{"compound": "B1 Ga1 Sb2", "space_group": "P3m1, trigonal", "method": "PET-OMAD-S (machine-learned potential)", "VRH shear modulus G [GPa]": 35.35, "modulus of elasticity (Hill average) [GPa]": 90.36, "elastic modulus C11 [GPa]": 112.2, "elastic modulus C12 [GPa]": 42.64, "elastic modulus C13 [GPa]": 33.83, "elastic modulus C33 [GPa]": 172.9}
{"compound": "α-germanium", "experimental value": "shear modulus 55.3 GPa, Young's modulus 131.1 GPa (298 K), C11 129 GPa (single crystal, 300 K), C12 48.3 GPa (diamond, 300 K), C44 67.1 GPa (at room temperature, by ultrasonic waves, on a single crystal), Poisson's ratio 0.278 (cubic)", "method": "CHGNet 0.3.0 (machine-learned potential)", "VRH shear modulus G [GPa]": 2.15, "modulus of elasticity (Hill average) [GPa]": 6.38, "elastic modulus C11 [GPa]": 64.41, "elastic modulus C12 [GPa]": 55.78, "elastic modulus C44 [GPa]": 1.30, "Hill-averaged Poisson ratio": 0.482}
{"compound": "Ge1 Si5 Sn2", "space_group": "P-42m, tetragonal", "method": "PBEsol", "VRH shear modulus G [GPa]": 45.87, "modulus of elasticity (Hill average) [GPa]": 113.7, "elastic modulus C11 [GPa]": 117.3, "elastic modulus C12 [GPa]": 49.95, "elastic modulus C13 [GPa]": 49.97, "elastic modulus C33 [GPa]": 119.3}
{"compound": "Ni3Cd3S4", "space_group": "Pm", "method": "PET-OMat-S (machine-learned potential)", "VRH shear modulus G [GPa]": 14.84, "modulus of elasticity (Hill average) [GPa]": 40.62, "Hill-averaged Poisson ratio": 0.368, "longitudinal sound velocity v_l (polycrystalline) [km s⁻¹]": 3.687, "polycrystalline transverse sound velocity [km s⁻¹]": 1.683, "Debye temperature Θ_D from the average sound velocity [K]": 206.9}